## Mg6ZnS7 (space group R-3m)
r2SCAN+D3(BJ) results
directional harmonic mean hole mass ⟨1/mh*⟩⁻¹: 0.870 m_e

## monoclinic CuCo (space group Cm, no. 8)
r2SCAN results
magnetization M: 0.90 μ_B/atom

## orthorhombic TaZrC2 (space group Pmm2, no. 25), biaxially strained by -0.75% in the (001) plane
PBEsol results
largest C–ligand distance in the first coordination shell: 2.338 Å
out-of-plane strain ε⊥ for the (001) orientation: 0.451 %

## cubic Mn2ZnTe4 (space group Fd-3m, no. 227), biaxially strained by +0.75% in the (111) plane
CHGNet 0.3.0 (machine-learned potential) results
strain-induced change in total energy: 0.268 meV atom⁻¹
average in-plane normal stress (+ tensile, − compressive): 0.201 GPa

## trigonal SnCuNi2 (space group P3m1, no. 156)
PBE results
mean atomic volume: 13.5 A^3/atom
measured: SnCuNi2 (Fm-3m): volume = 13.05 Å³/atom (diffraction)

## rock-salt titanium nitride (space group Fm-3m, no. 225), biaxially strained by +3.6% in the (001) plane
GFN1-xTB (tight binding) results
lowest q = 0 optical phonon frequency ν_opt (minus sign if imaginary): 198.5 cm⁻¹

## orthorhombic Ni3RuSi8 (space group Cmmm, no. 65)
PET-OMat-S (machine-learned potential) results
Hill-averaged shear modulus GH: 38.83 GPa
Young's modulus E in the Hill approximation: 107.7 GPa

## GeSiO4 (space group Pmn21)
HSE06@PBE results
calculated band-gap energy: 4.88 eV

## orthorhombic WO3 (tungsten(VI) oxide) (space group Cmcm, no. 63), sheared by +4.5% between the [001] and [100] axes
LDA results
conduction-band effective mass: 0.36 m_e
measured: unstrained WO3 (P21/c): electron mass = 0.9 m_e (298 K, approximate value)

## monoclinic NiPdPtCo (space group Pm, no. 6), biaxially strained by -0.5% in the (001) plane
PBEsol results
density of electronic states g(E) within roughly 0.2 eV on either side of the Fermi level: 1.245 states/eV per atom
spin polarisation in the vicinity of the Fermi level: -63.23 %
maximum atom-resolved spin moment: 1.889 Bohr magnetons
strain-induced change in total energy: 0.592 meV atom⁻¹
average in-plane normal stress (+ tensile, − compressive): -1.492 GPa

## Ge7C (space group R3)
LDA results
density of electronic states g(E) within roughly 0.2 eV on either side of the Fermi level: 0.208 states/eV per atom
Hill-averaged shear modulus GH: 47.28 GPa
Young's modulus E in the Hill approximation: 118.3 GPa
single-crystal elastic constant C11: 149.2 GPa
single-crystal elastic constant C12: 53.25 GPa
single-crystal elastic constant C13: 44.41 GPa

## trigonal Mo3TiSe3Te5 (space group P3m1, no. 156), biaxially strained by +3% in the (0001) plane
SCAN results
density of electronic states g(E) within roughly 0.4 eV on either side of the Fermi level: 0.240 states/eV per atom

## Sr2SO5 (space group C2/m)
SCAN results
conduction-band effective mass: 0.52 m_e

## tetragonal WHfO4 (space group P4/mmm, no. 123)
PW91 results
density of electronic states g(E) within roughly 0.2 eV on either side of the Fermi level: 0.745 states/eV per atom

## PbFBr (space group P4/nmm)
PBEsol results
εs: 42.3

## orthorhombic Zr2GaAuO6 (space group Pmm2, no. 25), constrained to the AuInZr2O6 lattice
PBEsol results
mean distance to the closest neighbouring atom: 2.001 Å
⟨d⟩ from the Ga site to its 6 NNs: 2.287 Å